Calculated properties

| compound | space group | case | experiment | method | result |
|---|---|---|---|---|---|
| rock-salt scandium monoselenide | - | - | - | DFT (LDA) | elastic stiffness c44 26.32 GPa; ν_VRH 0.289; v_L (polycrystal) 5.522 km/s; speed of sound (shear waves, polycrystal) 3.010 km/s; Debye temperature Θ_D from the average sound velocity 373.6 K |
| D022 TaAl3 | I4/mmm | - | - | DFT-PBE | density of electronic states g(E) within roughly 0.2 eV on either side of the Fermi level 0.157 states/eV per atom; mean Fermi velocity ⟨v_F⟩ 3.496 10⁵ m/s |
| vacancy-ordered double perovskite cesium titanium(IV) chloride | - | under biaxial strain of +1.6% in the (001) plane | - | DFT-PBEsol | strain energy per atom 0.541 meV/atom; average in-plane stress (σ_xx + σ_yy)/2 (tensile > 0) 0.267 GPa |
| rock-salt cadmium(II) telluride | - | - | - | PET-OMAD-S (machine-learned potential) | total energy per atom referenced to the zinc-blende (B3) structure 116.4 meV/atom |
| wurtzite indium mononitride | - | - | band gap 0.7 eV (photoluminescence) | PW91 | calculated bandgap energy 0.00 eV |
| HgRb2O2 | I4/mmm | - | - | DFT-PBEsol | lowest zone-center optical phonon frequency (negative if imaginary) 60.74 1/cm; κ_lat ⊥ c at 300 K 1.508 W/mK |
| dilithium oxide (Li2O) | Fm-3m | - | - | PET-OMAD-S (machine-learned potential) | orientation-averaged phonon thermal conductivity at 300 K 18.04 W/mK; mean κ_lat of the monoisotopic crystal at T = 300 K 18.57 W/mK |
| Rb2O6IBr | R3m | - | - | DFT-PBEsol | ε(0) 7.4 |
| rock-salt ZrB | Fm-3m | - | density 6.5 g/cm³ (NaCl type), a = 4.65 Å (face-centered cubic, X-ray diffraction) | DFT-PBEsol | density ρ 5.896 g/cm³; mean distance to the closest neighbouring atom 2.431 Å; length of lattice vector a 4.862 Å; average distance from the B site to its 6 nearest neighbors 2.431 Å |
| rock-salt TiN | Fm-3m | -2% uniaxial strain along [111] | unstrained TiN (Fm-3m): volume 9.49 Å³/atom (diffraction) | SevenNet-l3i5 (machine-learned potential) | cell volume per atom 9.5 Å³/atom |
| molybdenum (Mo) | Im-3m | P = 7.5 GPa | Mo (Im-3m) at ambient pressure: shear modulus 117 GPa (297 K), C11 463.7 GPa (single crystal, 273 K), C12 176 GPa (single crystal, 293 K, ultrasonic); Mo (bcc, Im-3m) at ambient pressure: Young's modulus 324 GPa | DFT-PBE | density of electronic states g(E) within roughly 0.2 eV on either side of the Fermi level 0.625 states/eV per atom; mean Fermi velocity ⟨v_F⟩ 7.947 10⁵ m/s; Hill shear modulus 127.2 GPa; isotropic Young's modulus in the Voigt–Reuss–Hill (VRH) scheme 333.2 GPa; elastic stiffness c11 504.1 GPa; elastic stiffness c12 186.4 GPa |
| γ-titanium monoaluminide | - | under biaxial strain of +3% in the (001) plane | - | DFT-r2SCAN | density of electronic states g(E) within roughly 0.2 eV on either side of the Fermi level 0.857 states/eV per atom; mean Fermi velocity ⟨v_F⟩ 3.896 10⁵ m/s; isotropically averaged Drude plasma energy 4.892 eV; unscreened plasma energy in the basal plane 5.108 eV; Drude plasma energy ħω_p along the c axis 4.427 eV; directionally averaged resistivity–mean free path product 8.964 10⁻¹⁶ Ω m² |
| B1 strontium monotelluride | - | - | smallest direct gap 3.6 eV (optical spectroscopy) | WC | calculated direct band gap 2.337 eV |
| rock-salt stannous sulfide | Fm-3m | - | SnS (Pnma): formation enthalpy -100 kJ/mol (298 K) | DFT-r2SCAN | heat of formation -0.40 eV atom⁻¹ |
| cubic dirubidium selenide | - | -2.25% biaxial strain in (001), no Poisson relaxation | - | DFT-r2SCAN | electron band mass 0.33 m₀ |
| D022 niobium trialuminide | - | - | - | DFT-PBEsol | elastic stiffness c33 284.9 GPa; elastic stiffness c44 110.2 GPa; ν_VRH 0.176; v_L (polycrystal) 7.814 km/s; speed of sound (shear waves, polycrystal) 4.901 km/s; Debye temperature Θ_D from the average sound velocity 642.4 K |
| Ti2CuRh | P4/mmm | - | - | PET-OMat-S (machine-learned potential) | elastic stiffness c11 152.1 GPa; elastic stiffness c12 160.8 GPa; elastic stiffness c13 142.7 GPa; elastic stiffness c33 170.6 GPa; elastic stiffness c44 61.23 GPa |
| body-centered cubic elemental lithium | - | - | volume 21.63 Å³/atom (293 K, diffraction) | PET-OMat-S (machine-learned potential) | cell volume per atom 20.2 Å³/atom |
| ScAlN2 | R-3m | +2.25% shear strain between [0001] and [11-20] | - | DFT-PBEsol | ε(0) 31.7 |
| MgCd2S3 | I-4m2 | on the lattice of MgZn2S3 | - | HSE06@PBE | calculated bandgap energy 3.20 eV |
| wurtzite beryllium selenide | - | - | BeSe (zincblende, F-43m): smallest direct gap 5.5 eV (direct gap at zone centre) | HSE06@PBE | calculated direct band gap 5.045 eV |
| AlIn2As3 | P-3m1 | - | - | DFT (LDA) | lowest zone-center optical phonon frequency (negative if imaginary) 59.25 1/cm |
| Heusler GaCu2Sc | Fm-3m | - | a = 6.158 Å (diffraction) | DFT-PBEsol | length of lattice vector a 6.101 Å; density ρ 7.070 g/cm³; mean distance to the closest neighbouring atom 2.642 Å |
| α-zirconium | P63/mmc | - | bulk modulus 91 GPa (hexagonal) | DFT-PBE | bulk elastic modulus 94 GPa |